Crystal; Symmetry; System; Functional; Remark; Volume [Å³ per atom]; lab value
SiGe; R-3m; +0.75% biaxial strain in the (0001) plane; Tersoff (force field); -; 22; -
α-quartz silicon(IV) oxide; -; -3% uniaxial strain along [1-100]; PET-OMAD-S (machine-learned potential); -; 13; unstrained SiO2 (P3221): volume = 12.56 Å³/atom (diffraction)
Th3Al2; #127; +3% biaxial strain in the (001) plane; r²SCAN+SOC; -; 28; -
TaWCSi; #160; -2% biaxial strain in the (0001) plane; PET-MAD-S 1.6 (machine-learned potential); -; 13; -
InHgAsS3; #9; -; GGA-PBE; -; 27; -
Ti4C3; #160; -2% uniaxial strain along [0001]; MEAM (force field); doubtful: it relaxed to a cell whose proportions differ from the given one's by over 8%; 12; -
SnSi3; #115; +1% biaxial strain in the (110) plane; GFN1-xTB (tight binding); -; 24; -
Al4As3Sb; #8; +1.5% biaxial strain in the (010) plane; GGA-PBEsol; -; 25; -
ditantalum pentoxide; #59; +1% biaxial strain in the (100) plane; GGA-PBEsol; -; 14; unstrained Ta2O5 (Pmmm): volume = 12.73 Å³/atom (diffraction)
V2Pt3SSe9; #156; -; PBE+D3(BJ); -; 20; -
Sr2ZrRuO6; #87; -1% uniaxial strain along [001]; MACE-MPA-0 (machine-learned potential); -; 13; -
vanadium(IV) telluride; #205; -; GGA-PBEsol; -; 24; VTe2 (C2/m): volume = 24.47 Å³/atom (diffraction)
ZnCdGa4O8; F-43m; at 5 GPa; GGA-PBEsol; -; 11; -
NbOs2Al; Fm-3m; -; r²SCAN+rVV10; -; 15; -
Al3PAs2; #156; +0.5% biaxial strain in the (11-20) plane; GGA-PBE; -; 23; -
MgP2TiSe6; #5; -; PBE+D3(BJ); not the ground state; 23; -
Sn5S4Se; I4/mmm; -; PET-OMat-S (machine-learned potential); -; 26; -
In4AsN3; #215; +0.75% uniaxial strain along [001]; CHGNet 0.3.0 (machine-learned potential); -; 19; -
K5Sr2Bi3; #139; -; PET-OMat-S (machine-learned potential); -; 45; -
AlGa3Sb3As; #8; -; GGA-PBEsol; -; 27; -
LiNaClBr; R3m; -; GGA-PBE; -; 22; -
KCuCrN2; #115; -; PET-OMat-S (machine-learned potential); -; 15; -
La2CdGa; #38; -; GGA-PBE; -; 29; -
hcp titanium; -; -; GGA-PBEsol; -; 17; volume = 17.66 Å³/atom (diffraction)